Simulation summary

compound	symmetry	experiment	theory	bulk modulus B [GPa]
Y₂NbRuSi₂	P4̄m2, no. 115	-	r²SCAN	110
Sr₂PdZn₇	P4̄m2, no. 115	-	r²SCAN	60
pyrochlore Cd₂Ru₂O₇	-	-	r²SCAN	181
SrAg2SiSe3S	P1	-	r²SCAN+rVV10	48
C₂H₁₀As₂N₂O₄	C2/c, no. 15	-	r²SCAN+rVV10	20
La₂RuSn₄	Amm2, no. 38	-	r²SCAN	69
Ir₂VSi	P4/mmm, no. 123	-	r²SCAN	256
Zr₃MnAl₃Ge₂	P6̄2m, no. 189	-	r²SCAN	123
Ti₂Ni₂Al	P4₂/mnm, no. 136	-	r²SCAN	163
Rb₂LiVCl₆	C2/m, no. 12	-	r²SCAN+U	22
C₁₄H₁₃AgF₆N₅P	P1̄, no. 2	-	r²SCAN+rVV10	17
NbP	P-6m2	NbP (I41md): bulk modulus 207 GPa (synchrotron XRD in a diamond anvil cell)	r²SCAN	192